| formula | space group | case | method | remark | result | lab value |
|---|---|---|---|---|---|---|
| tin antimonide (SnSb) | P6/mmm | at 1.5 GPa | DFT (PBEsol) | without LO-TO splitting | maximum zone-center phonon frequency (no LO-TO splitting) 143 1/cm | - |
| calcium zinc silicide (CaZn₂Si₂) | P4/nmm | - | DFT (PBE) | - | DOS within ~0.2 eV of EF 0.210 states/eV per atom | - |
| palladium iridium nickel germanide (Pd₂IrNiGe₂) | P-6m2 | - | PET-OMat-S (machine-learned potential) | - | single-crystal elastic constant C44 33.19 GPa | - |
| lanthanum fluoride (LaF₃) | Pnma | +1% uniaxial strain along [100] | DFT (PBE) | - | volume per atom 15 A^3/atom | unstrained LaF3 (P-3c1): volume 13.69 Å³/atom (diffraction) |
| Cd₅S₂Se₂Te | I-4m2 | - | HSE03 | - | theoretical band gap 1.2 eV | - |
| hafnium oxide (HfO₂) | - | freestanding sheet | DFT (PBEsol) | - | EA 3.1 eV | - |
| lithium titanium vanadium oxide (LiTiV₂O₆) | Cm | -1.6% biaxial strain in the (100) plane | DFT (PBEsol) | - | volume per atom 10 A^3/atom | - |
| SnGeSi₃ | Cm | - | vdW-DF-cx | doubtful: it includes the strain energy of another functional's geometry | formation enthalpy 0.1 eV atom⁻¹ | - |
| InAlPSb | P3m1 | +2.25% biaxial strain in the (11-20) plane | DFT (PBEsol) | - | volume per atom 28 A^3/atom | - |
| Ga₂PSb | R3m | -3.6% biaxial strain in the (11-20) plane | PET-MAD-S 1.6 (machine-learned potential) | - | strain energy 28.14 meV/atom; avg. in-plane stress (+ = tension) -5.296 GPa | - |
| Ti4TeO3 | P-6m2 | - | SevenNet-0 (machine-learned potential) | - | isotropic shear modulus μ (Hill approximation) 26.50 GPa; E_VRH 75.42 GPa; single-crystal elastic constant C11 183.7 GPa; single-crystal elastic constant C12 159.6 GPa; single-crystal elastic constant C13 135.0 GPa; single-crystal elastic constant C33 245.2 GPa | - |
| gallium aluminum arsenide (Ga₅AlAs₆) | P3m1 | - | GFN1-xTB (tight binding) | - | isotropic shear modulus μ (Hill approximation) 26.53 GPa; E_VRH 66.92 GPa; single-crystal elastic constant C11 83.66 GPa; single-crystal elastic constant C12 28.17 GPa; single-crystal elastic constant C13 27.59 GPa; single-crystal elastic constant C33 86.04 GPa | - |
| chromium gallium nitride (Cr₃GaN) | Pm-3m | on the lattice of Co3GaN | LAK | - | magnetic moment 1.3 μB per atom | - |
| Ti₂SSe₃ | - | freestanding sheet, -1.5% uniaxial strain in its plane, at right angles to a shortest lattice vector | PET-OMAD-S (machine-learned potential) | - | strain energy 1.367 meV/atom; 2D uniaxial stress σ (positive in tension) -0.872 N/m | - |
| magnesium copper oxide (MgCu₂O₃) | P4mm | at 12 GPa | DFT (LDA) | - | volume per atom 9 A^3/atom | MgCu2O3 (Pmmn) at ambient pressure: volume 9.94 Å³/atom (diffraction) |
| lithium cobalt titanium oxide (Li₂CoTiO₄) | P1 | Cm order | hybrid DFT (HSE06) | - | theoretical band gap 2.7 eV | - |
| HfMoO4F2 | Pmmm | at 2 GPa | DFT (PBE) | doubtful | volume per atom 16 A^3/atom | - |
| intermetallic Ag₃Cu₃Ga₂ | P-6m2 | - | DFT (PBE) | - | volume per atom 15 A^3/atom | - |
| rubidium bismuth oxide (RbBiO₂) | R-3m | - | BLYP | - | electron effective mass m* 0.33 m0 | - |
| NbSe₂F | Amm2 | at 8 GPa | MACE-MPA-0 (machine-learned potential) | doubtful: it relaxed to a cell whose proportions differ from the given one's by over 8% | volume per atom 24 A^3/atom | - |
| intermetallic PtNi₅ | Pmmm | -1% uniaxial strain along [001] | DFT (PBE) | - | a 2.601 Å; b 3.559 Å; c-axis lattice parameter 7.625 Å; density ρ 11.49 g/cc; avg. NN distance rNN 2.457 Å; shortest bond length from Pt to its first coordination sphere 2.599 Å | - |
| Ge₁₁C₃ | Cm | - | DFT (r2SCAN) | - | density ρ 5.621 g/cc; avg. NN distance rNN 2.133 Å; a 12.13 Å; b 3.665 Å; c-axis lattice parameter 11.15 Å; conventional-cell β 95.58 deg | - |
| InBiS2 | P3m1 | - | PET-OMAD-S (machine-learned potential) | - | softest optical mode frequency at q = 0 (negative if unstable) 30.98 1/cm | - |
| hafnium vanadium hydride (HfV₂H₄) | I4₁/a | +2% biaxial strain in the (100) plane | MACE-MPA-0 (machine-learned potential) | - | volume per atom 8 A^3/atom | - |
| WMoS₂Se₂ | Pm | - | GFN1-xTB (tight binding) | - | volume per atom 18 A^3/atom | - |
| SnGeSi₄ | P3m1 | +1.5% uniaxial strain along [1-100] | DFT (r2SCAN) | - | softest optical mode frequency at q = 0 (negative if unstable) 63.61 1/cm | - |
| TaSiCSn | Pmm2 | at 10 GPa | SCAN | - | DOS within ~0.2 eV of EF 0.479 states/eV per atom; average Fermi velocity 4.324 10⁵ m/s | - |
| tungsten molybdenum chromium nitride (W₃Mo₂CrN₆) | C2/m | +2.4% biaxial strain in the (001) plane | DFT (PBE) | - | volume per atom 10 A^3/atom | - |
| pyrargyrite (Ag₃SbS₃) | R3c | - | DFT (PBE) | without LO-TO splitting | maximum zone-center phonon frequency (no LO-TO splitting) 323 1/cm | highest zone-centre phonon 322 cm⁻¹ (powder, 77 K, infrared absorption) |
| intermetallic Co₂PdNi | P2₁/m | - | MACE-MPA-0 (machine-learned potential) | without LO-TO splitting | maximum zone-center phonon frequency (no LO-TO splitting) 262 1/cm | - |
| hafnium molybdenum sulfide (HfMoS₃) | P2₁/m | - | MACE-MPA-0 (machine-learned potential) | without LO-TO splitting | maximum zone-center phonon frequency (no LO-TO splitting) 421 1/cm | - |
| ScMg | Pm-3m | on the lattice of CeMg | DFT (PBE) | - | avg. NN distance rNN 3.332 Å; mean bond length between the Sc site and its 8 nearest neighbours 3.332 Å | - |